{"formula": "MgBeSi2P4", "sg": "I-4", "xc": "LDA", "hole mass (harmonic mean over directions) [m_e]": 0.367, "shear modulus (Hill average) [GPa]": 47.78, "Young's modulus (Hill average) [GPa]": 121.7, "highest zone-centre vibration of the computed cell [cm⁻¹]": 534.4, "Poisson's ratio (Hill average)": 0.274, "longitudinal speed of sound in a polycrystal [km/s]": 7.944}
{"formula": "tetragonal SiS2", "sg": "I-42d", "case": "+1.6% equibiaxial strain in (001)", "xc": "G0W0+BSE", "binding energy of the lowest direct exciton [eV]": 0.317, "energy of the lowest bright exciton [eV]": 4.652, "refractive index at 589 nm with excitons": 2.378}
{"formula": "InGa2N2As", "sg": "P3m1", "xc": "HSE06", "theoretical band gap [eV]": 0.00}
{"formula": "cesium sodium gold oxide Cs2NaAuO", "sg": "P4/mmm", "xc": "PBEsol", "remark": "doubtful", "hole mass (harmonic mean over directions) [m_e]": 1.152}
{"formula": "silver calcium gallium telluride AgCa2GaTe4", "sg": "I-42m", "xc": "PBEsol", "lowest optical phonon at the zone centre (negative if imaginary) [cm⁻¹]": 25.35}
{"formula": "lutetium scandium vanadium oxide LuScV2O8", "sg": "I-4m2", "xc": "r2SCAN+D3(BJ)-ATM", "static permittivity": 15.1}
{"formula": "Be2GePbP4", "sg": "I-4", "xc": "HSE06", "energy of formation [eV per atom]": -0.19}
{"formula": "Ge2Si3C3", "sg": "P3m1", "case": "+3% shear strain between [11-20] and [1-100]", "xc": "HSE06", "theoretical band gap [eV]": 0.00}
{"formula": "CaCu2SiS4", "sg": "I-42m", "case": "uniaxial [100] strain of +1.6%, laterally clamped", "xc": "BLYP", "theoretical smallest direct gap [eV]": 1.661}
{"formula": "cadmium mercury selenide Cd5HgSe6", "sg": "P31m", "xc": "r2SCAN", "lattice constant a [Å]": 7.525, "lattice constant c [Å]": 7.092, "density [g/cm³]": 5.904, "mean distance to the nearest neighbour [Å]": 2.657}
{"formula": "yttrium tantalum oxide YTaO4", "sg": "I4_1/amd", "xc": "PET-MAD-S 1.6+D3(BJ) (machine-learned potential)", "remark": "without LO-TO splitting", "top optical phonon [cm⁻¹]": 929, "experiment": "YTaO4 (M fergusonite (monoclinic)): highest zone-centre phonon 825 cm⁻¹ (Raman-active modes only, Raman spectroscopy)"}
{"formula": "Cu2SbTe", "sg": "Amm2", "xc": "MACE-MPA-0 (machine-learned potential)", "bulk modulus [GPa]": 40}
{"formula": "MgSnF6", "sg": "Fm-3m", "xc": "LDA", "Poisson's ratio (Hill average)": 0.298, "longitudinal speed of sound in a polycrystal [km/s]": 6.281, "transverse speed of sound in a polycrystal [km/s]": 3.371, "elastic Debye temperature [K]": 457.6}
{"formula": "CaLa2TiO6", "sg": "C2/m", "xc": "r2SCAN+D3(BJ)-ATM", "energy of formation [eV per atom]": -3.60}
{"formula": "tantalum germanide TaGe2", "sg": "Fddd", "xc": "r2SCAN+SOC", "volume [Å³ per atom]": 16.2, "experiment": "TaGe2 (P6222): volume 15.79 Å³/atom (diffraction)"}
{"formula": "chalcopyrite ZnSnP2", "case": "+1% equibiaxial strain in (001)", "xc": "PBEsol", "volume [Å³ per atom]": 22.5}
{"formula": "Cs2Se2O5", "sg": "P1", "xc": "PBEsol", "lattice constant b [Å]": 6.086, "lattice constant c [Å]": 7.996, "density [g/cm³]": 3.612, "mean distance to the nearest neighbour [Å]": 1.976, "mean distance from Se to its 2 nearest neighbours [Å]": 1.669}
{"formula": "intermetallic Au3Zn2Al", "sg": "Cmmm", "case": "P = 2.5 GPa", "xc": "HSE06", "remark": "without LO-TO splitting", "top optical phonon [cm⁻¹]": 258}
{"formula": "ZrRhCoAl", "sg": "F-43m", "xc": "PBEsol", "remark": "not the ground state", "theoretical band gap [eV]": 0.00}
{"formula": "ordered Cd0.25Zn0.75O", "sg": "P-4m2", "xc": "TASK", "theoretical smallest direct gap [eV]": 1.403, "experiment": "Cd0.25Zn0.75O (alloy, P63mc): band gap 2.46 eV (film, near-band-edge luminescence)"}
{"formula": "Nb2V2GeSi", "sg": "P4mm", "xc": "r2SCAN+SOC", "density of states within about 0.2 eV of the Fermi level [states/eV per atom]": 0.503}
{"formula": "intermetallic Mg5PdGa", "sg": "P4/mmm", "xc": "PET-MAD-S 1.6 (machine-learned potential)", "volume [Å³ per atom]": 19.9}
{"formula": "magnesium zirconium nitride MgZr3N", "sg": "Pmmm", "case": "(100)-plane biaxial strain: -3.6%, cell clamped out of plane", "xc": "PBEsol", "density of states within about 0.2 eV of the Fermi level [states/eV per atom]": 0.536, "energy relative to the unstrained cell [meV/atom]": 44.99, "mean in-plane stress, positive in tension [GPa]": -11.85}
{"formula": "potassium calcium bromide KCaBr3", "sg": "Cmcm", "case": "-2.25% equibiaxial strain in (001)", "xc": "PET-OMat-S (machine-learned potential)", "energy relative to the unstrained cell [meV/atom]": 3.611, "mean in-plane stress, positive in tension [GPa]": -0.786}